Computed values

Within BEEF-vdW, cotunnite HfO2 (Pnma) is found to have a volume per atom of 10.1 Å³ per atom. In experiments on HfO2 (P21/c), the volume is 11.53 Å³/atom (diffraction).

NpIr2Si2 (P4/nmm) (+1.5% uniaxial strain along [001]) was studied in HSE06 hybrid DFT (remark: not the ground state), where its volume per atom equals 16.8 Å³ per atom.

Within MACE-MPA-0 (machine-learned potential), ZrNiGeAs (P4/nmm) is found to have a volume per atom of 16.3 Å³ per atom.

Rh3Zn intermetallic (Imm2) was studied in DFT-LDA, where its volume per atom equals 13.2 Å³ per atom.

aluminum iron oxide (AlFeO3) (R3c) was studied in CHGNet 0.3.0 (machine-learned potential) (remark: not the ground state), where its volume per atom equals 9.6 Å³ per atom. Measurements on AlFeO3 (Pna21) find a volume of 9.85 Å³/atom (298 K, diffraction).

L12 Pd3Ti was studied in BLYP, where its volume per atom equals 15.9 Å³ per atom. Measurements on Pd3Ti (Pm-3m) find a volume of 13.94 Å³/atom (diffraction).

Sr2Al2O5 (P4/mmm) was studied in rigid-ion Morse (force field), where its volume per atom equals 12.1 Å³ per atom.

Within vdW-DF2, indium telluride (In2Te3) (I41md) is found to have a volume per atom of 46.6 Å³ per atom. When In2Te3 (F-43m) is measured, the volume is 35.18 Å³/atom (diffraction).

CoAg7 intermetallic (I4/mmm) was studied in HISS, where its volume per atom equals 17.3 Å³ per atom.

C10H4Bi2S2 (P21/c) (-1% biaxial strain in the (001) plane) was studied in rVV10, where its volume per atom equals 14.2 Å³ per atom.

RbIF (I4/mmm) was studied in r2SCAN meta-GGA, where its volume per atom equals 30.4 Å³ per atom.

BiSbP2Te6 (Cm) (-1.5% biaxial strain in the (100) plane) was studied in rev-vdW-DF2, where its volume per atom equals 30.0 Å³ per atom.